DFT results

Task: estimate the DFT (r2SCAN) result for cubic AcRh (Fm-3m).
Answer: mean atomic volume 27.0 Å3/atom

Q: What does DFT (r2SCAN) give for KIO4 (P2/c)?
A: The mean atomic volume is 16.1 Å3/atom.
Experiment gives KIO4 (I41/a) a volume of 17.49 Å³/atom (diffraction).

Task: estimate the hybrid DFT (HSE06) result for LiCrO2 (Fd-3m).
Answer: mean atomic volume 8.7 Å3/atom
Experimentally, LiCrO2 (R-3m) has a volume of 8.76 Å³/atom (diffraction).

Q: What does DFT (r2SCAN) give for tetragonal BiCuOTe (P4/nmm)?
A: The mean atomic volume is 19.5 Å3/atom.

Q: What does r2SCAN+rVV10 give for monoclinic HfSe<sub>2</sub>Te (P2<sub>1</sub>/m)?
A: The mean atomic volume is 25.3 Å3/atom.

Q: What does DFT (r2SCAN) give for orthorhombic CuO<sub>2</sub>Pb (Pmma)?
A: The mean atomic volume is 15.3 Å3/atom.

Task: estimate the DFT-PBE result for cubic CCaO<sub>3</sub> (P2<sub>1</sub>3).
Answer: mean atomic volume 12.9 Å3/atom
Experimentally, CCaO3 (R-3c) has a volume of 12.27 Å³/atom (diffraction).

Q: What does r2SCAN+rVV10 give for monoclinic Br<sub>4</sub>K<sub>2</sub>Zn (P2<sub>1</sub>)?
A: The mean atomic volume is 32.0 Å3/atom.
When it is measured, the volume is 32.63 Å³/atom (144 K, diffraction).

Task: estimate the DFT (r2SCAN) result for hexagonal BaGeHg (P6<sub>3</sub>/mmc).
Answer: mean atomic volume 30.4 Å3/atom

Task: estimate the DFT-PBE result for cubic O<sub>3</sub>Re (Fd-3m).
Answer: mean atomic volume 16.8 Å3/atom
Experiment gives O3Re (Pm-3m) a volume of 13.02 Å³/atom (diffraction).

Task: estimate the DFT (r2SCAN) result for tetragonal Ce<sub>4</sub>La<sub>3</sub>Th<sub>4</sub> (I4/mmm).
Answer: mean atomic volume 31.7 Å3/atom

Q: What does r2SCAN+rVV10 give for β-Fe<sub>2</sub>O<sub>5</sub>P?
A: The mean atomic volume is 11.1 Å3/atom.
In the lab, Fe2O5P (I41/amd) shows a volume of 11.08 Å³/atom (293 K, diffraction).

Task: estimate the DFT (r2SCAN) result for orthorhombic Sm<sub>3</sub>Tl<sub>5</sub> (Cmmm).
Answer: mean atomic volume 27.8 Å3/atom

Q: What does r2SCAN+U give for triclinic BaCoO<sub>4</sub>Si (P1)?
A: The mean atomic volume is 15.1 Å3/atom.

Q: What does r2SCAN+rVV10 give for orthorhombic Cl<sub>3</sub>MgTl (Pnma)?
A: The mean atomic volume is 24.2 Å3/atom.

Q: What does DFT (r2SCAN) give for cubic InIrLuPt (F-43m)?
A: The mean atomic volume is 18.1 Å3/atom.